First-principles data

hcp Ru (space group P63/mmc); HSE; theoretical band gap 0.00 eV; vs experiment: band gap 0 eV (hexagonal, a metal, no gap)
Be2SeS (space group P-4m2); rSCAN; theoretical band gap 2.96 eV
Ba4Ta2O9 (space group P63/m), +2.4% uniaxial strain along [1-100]; GGA-PBEsol; theoretical band gap 4.07 eV
VTiTaSi3 (space group Imm2); r²SCAN; theoretical band gap 0.00 eV
Ge7S6Se (space group R-3); r²SCAN; theoretical band gap 0.19 eV
BeCP2 (space group I-42d); evGW0@PBEsol; theoretical band gap 1.78 eV
InGaS3 (space group Cmc21), +2.4% biaxial strain in (010), no Poisson relaxation; mTASK; theoretical band gap 2.92 eV; vs experiment: unstrained InGaS3 (P61): band gap 2.73 eV (imaging spectroscopic ellipsometry)
AuSn4InSb4 (space group P2); optB88-vdW; theoretical band gap 0.00 eV
Cu2CdSiSe2Te2 (space group Fmm2), (100)-plane biaxial strain: -1.5%; r²SCAN; theoretical band gap 0.55 eV
Li2CrCl4 (space group C2/m); OFR2; theoretical band gap 0.78 eV
Ta5CuAl4 (space group P4/mmm); HSE; theoretical band gap 0.00 eV
SnGeO4 (space group Cmmm), (100)-plane biaxial strain: +1.2%; evGW0@PBEsol; theoretical band gap 2.84 eV
Ti4CoNi3 (space group Cm), ordered Cm structure with 50% unlike-atom pairs; HSE; theoretical band gap 0.00 eV
Rb2MnCl6 (space group Fm-3m), parallel spin configuration; BEEF-vdW; theoretical band gap 1.32 eV
FeNi9Li2 (space group P4/mmm), constrained to the FeNi9Cu2 lattice; r²SCAN; theoretical band gap 0.00 eV
SnAs4Se7 (space group P-3m1), +2.4% [11-20] uniaxial strain; LDA (remark: doubtful: the gap is so narrow that the bands may be crossed or inverted); theoretical band gap 0.13 eV
Xe (space group P63/mmc); DD-RSH-CAM; theoretical band gap 10.31 eV; vs experiment: Xe (solid): band gap 9.3 eV (direct)
cubic RbCdF3 (space group Pm-3m); HSE; theoretical band gap 5.21 eV
Ti3Mo4 (space group I4/mmm), (001)-plane biaxial strain: +0.8%; HSEsol; theoretical band gap 0.00 eV
WVS4 (space group Cmm2); vdW-DF3-opt1; theoretical band gap 0.00 eV
WSn2S4Se2 (space group P-1), C2/m ordering; HSE; theoretical band gap 0.00 eV
Al3B4N6As (space group R3m), (0001)-plane biaxial strain: -0.8%; r²SCAN; theoretical band gap 0.00 eV
MnCo3 (space group P63/mmc), constrained to the WCo3 lattice; HISS; theoretical band gap 0.00 eV
TiSnPtS6 (space group P3m1), constrained to the NbSnPtS6 lattice; rev-vdW-DF2; theoretical band gap 0.22 eV